Within PET-OMat-S (machine-learned potential), Au3Ni4 (space group I4/mmm) is found to have a Hill-averaged shear modulus GH of 33.10 GPa, an aggregate Young's modulus Y (VRH) of 92.98 GPa, a C11 of 200.4 GPa, a C12 of 143.3 GPa, a C13 of 156.8 GPa and a C33 of 162.3 GPa.
Within HSE06 hybrid DFT, rhombohedral AlBiO3 (ε_[11-20] = +2.4%, uniaxial) is found to have a ⟨ε⊥⟩ of -0.545 %.
Within r2SCAN meta-GGA, silver oxide (space group R-3m) (+2.4% biaxial strain parallel to (0001)) is found to have a density of states within about 0.2 eV of the Fermi energy of 0.617 states/eV per atom, an E_strained − E_unstrained of 3.136 meV/atom and a half-trace of the in-plane stress tensor (compression negative) of 1.546 GPa.
Within HSE06 hybrid DFT, CsH4NiRb (space group I-4m2) (in the unit cell of CsRbPdH4) is found to have a mean NN distance of 1.995 Å and an avg. NN distance at the Ni site (4 neighbors) of 1.542 Å.
Within rev-vdW-DF2, InB3P4 (space group P3m1) is found to have a density of states within about 0.2 eV of the Fermi energy of 0.181 states/eV per atom.
Within TASK, CaMg2S3 (space group C2/c) (remark: doubtful) is found to have an effective mass of electrons of 0.45 mₑ.
CoNiPtSi3 (space group Pmm2) (-0.5% biaxial strain parallel to (100)) was studied in r2SCAN meta-GGA, where its cell length a equals 3.756 Å, its cell parameter along the b axis equals 3.777 Å, its lattice constant c equals 5.700 Å, its crystal density equals 8.153 g/cm3, its mean NN distance equals 2.320 Å and its min. Ni–1NN distance equals 2.271 Å.
C10H6Se2 (space group P-1) was studied in rVV10, where its atomic volume equals 12 Å3/atom. Measurements on it find a volume of 12.25 Å³/atom (298 K, diffraction).
CaO11Sb2Ta2 (space group Cm) was studied in SevenNet-0 (machine-learned potential), where its lowest zone-center optical phonon frequency (negative if imaginary) equals -106.6 cm⁻¹.
Ca4SbSe2Cl (space group I4/mmm) was studied in MACE-MPA-0 (machine-learned potential), where its bulk modulus equals 39 GPa.
Within MS-B86bl, MnFe2Si (space group Fm-3m) is found to have a net magnetization of 0.8 μB/atom. Measurements on MnFe2Si (Fm-3m) find a saturation moment per atom of 0.44 μB (L21, spontaneous magnetisation at 4.2 or 5 K).
Within DFT (PBEsol), In2PSb (space group P-4m2) is found to have a lowest zone-center optical phonon frequency (negative if imaginary) of 28.56 cm⁻¹.
Ba2Bi2O5 (space group Ima2) was studied in r2SCAN meta-GGA, where its atomic volume equals 20 Å3/atom.
Cd2S5Sn3 (space group R3m) was studied in LAK (remark: doubtful: it includes the strain energy of another functional's geometry), where its enthalpy of formation equals -0.6 eV atom⁻¹.
Within DFT-LDA, BeCdSe4Ti (space group I-4) is found to have an atomic volume of 23 Å3/atom.
Within DFT (PBEsol), Cl2CrFIn (space group P4/mmm) (120° spiral magnetic order) is found to have a largest local spin magnetic moment μ_spin of 3.610 μ_B and a ΔE relative to the FM-initialised state of 1.350 meV per Cr atom.
Within HSEsol, Al7As3Sb4 (space group R3) (in the unit cell of Ga7As3Sb4) is found to have a theoretical electronic band gap of 1.7 eV.
Within r2SCAN meta-GGA, Fe2Pu (space group P63/mmc) (remark: doubtful: the cells may be in different spin or electronic states, so their differences needn't come from the stated change) is found to have an atomic volume of 13 Å3/atom.
Within DFT-LDA, IrSeF (space group P3m1) is found to have an enthalpy of formation of -0.8 eV atom⁻¹.
Within TM, Mo2Rh3 (space group I4/mmm) (in the unit cell of Hf2Rh3) is found to have a density of states within about 0.2 eV of the Fermi energy of 1.534 states/eV per atom.
Mg5Ir6Al (space group Immm) was studied in PET-OMat-S (machine-learned potential), where its enthalpy of formation equals -0.4 eV atom⁻¹.
Within HSE06 hybrid DFT, cubic Laves phase YCo2 (space group Fd-3m) is found to have a theoretical electronic band gap of 0.0 eV. When it is measured, the band gap is 0 eV (a metal, no gap).
Ag12InSn2 (space group I4/m) was studied in TM (remark: doubtful: it includes the strain energy of another functional's geometry), where its enthalpy of formation equals -0.1 eV atom⁻¹.
Within r2SCAN meta-GGA, GeHf2O8Zr (space group Pm) is found to have an atomic volume of 19 Å3/atom.